Computed values

GW (G₀W₀@LDA) predicts that t-hafnia has a computed VBM–CBM gap of 6.5 eV. Experimentally, HfO2 (phase not stated) has a band gap of 5.55 eV. HSE predicts that a nanosheet of AgCrP2Se6 (+3.6% in-plane uniaxial strain perpendicular to the shortest lattice vector) has a computed VBM–CBM gap of 1.7 eV. LDA gives MnFeGe [P6_3/mmc] a computed VBM–CBM gap of 0.0 eV. GW (G₀W₀@PBE) gives B1 zinc(II) oxide a computed VBM–CBM gap of 2.0 eV. As measured, ZnO (hexagonal) has a band gap of 3.3 eV (298 K, direct, approximate). HSE06@PBE predicts that Cs3Ag2Cl5 [P4/mmm] has a computed VBM–CBM gap of 3.7 eV. GGA-PBE gives zinc-blende beryllia ((111) in-plane biaxial strain of +1.6%) a computed VBM–CBM gap of 6.7 eV. As measured, unstrained BeO (wurtzite, P63mc) has a band gap of 10.6 eV. HSE06@PBE gives Cs2ZrBr3I3 [R3m] a computed VBM–CBM gap of 3.3 eV. B3LYP predicts that scheelite-type rubidium pertechnetate [I4_1/a] has a computed VBM–CBM gap of 5.2 eV. rev-vdW-DF2 predicts that WMo2VS8 [Imm2] ((010) in-plane biaxial strain of -3.6%) has a computed VBM–CBM gap of 0.0 eV. GGA-PBE predicts that V2Ni [Fm-3m] (at p = 12 GPa) has a computed VBM–CBM gap of 0.0 eV. GGA-PBE gives Sr2HfGeO6 [Fm-3m] a computed VBM–CBM gap of 4.1 eV. LDA gives ZrSiC2 [P3m1] (P3m1 order with 38% unlike pairs) (remark: doubtful: the gap is so narrow that the bands may be crossed or inverted) a computed VBM–CBM gap of 0.1 eV. r²SCAN gives Ti3VC2N2 [R3m] a computed VBM–CBM gap of 0.0 eV. GGA-PBE gives Co2Ni2SiGe [Pm] (+0.75% [001] uniaxial strain) a computed VBM–CBM gap of 0.0 eV. HSE06@PBE predicts that Cs4Br3Cl [Im-3m] has a computed VBM–CBM gap of 5.9 eV. GGA-PBEsol gives Re2SSe3 [P3m1] a computed VBM–CBM gap of 0.0 eV. GGA-PBE predicts that MgZn4S5 [R3m] ((0001) biaxial strain, ε∥ = +3%, ε⊥ = 0) has a computed VBM–CBM gap of 1.9 eV. TPSS gives WSb2 [Pnnm] a computed VBM–CBM gap of 0.0 eV. AM05 predicts that ScInO2Se [P2/m] (at p = 20 GPa) has a computed VBM–CBM gap of 0.0 eV. AM05 predicts that LiNa2CuS2 [P-6m2] has a computed VBM–CBM gap of 0.6 eV. GGA-PBEsol predicts that GaAlSb2 [P3m1] has a computed VBM–CBM gap of 0.1 eV. GGA-PBEsol predicts that a nanosheet of Hf2ZrSnSe8 (ε_biax = +1% in plane) has a computed VBM–CBM gap of 0.0 eV. HSE06@PBE gives Sn3HfF10 [Pmmm] a computed VBM–CBM gap of 3.3 eV. SCAN predicts that ScCdInO4 [R3m] (at 6 GPa) has a computed VBM–CBM gap of 1.6 eV. r2SCAN+rVV10 predicts that Ga2NBr [P-6m2] has a computed VBM–CBM gap of 0.7 eV. optB88-vdW gives NiCuSe2S2 [P2/m] a computed VBM–CBM gap of 0.0 eV. HSE predicts that cubic PTO has a computed VBM–CBM gap of 2.8 eV. r²SCAN gives orthorhombic BTO a computed VBM–CBM gap of 2.6 eV. In the lab, BaTiO3 (P4mm) shows a band gap of 3.3 eV (n-type). GGA-PBEsol gives PbVO3 [P4mm] ((001) in-plane biaxial strain of +1.5%) a computed VBM–CBM gap of 0.2 eV. WC predicts that Ba2ZrSnO6 [Fm-3m] (at p = 6 GPa) has a computed VBM–CBM gap of 4.4 eV. As measured, BaZr0.5Sn0.5O3 (alloy, Pm-3m) at ambient pressure has a band gap of 4.2 eV (UV-vis diffuse reflectance at room temperature). PBEsol+SOC gives SnSi3Ge4 [P3m1] a computed VBM–CBM gap of 0.0 eV. GGA-PBEsol predicts that YSc2InN4 [P4mm] has a computed VBM–CBM gap of 0.4 eV.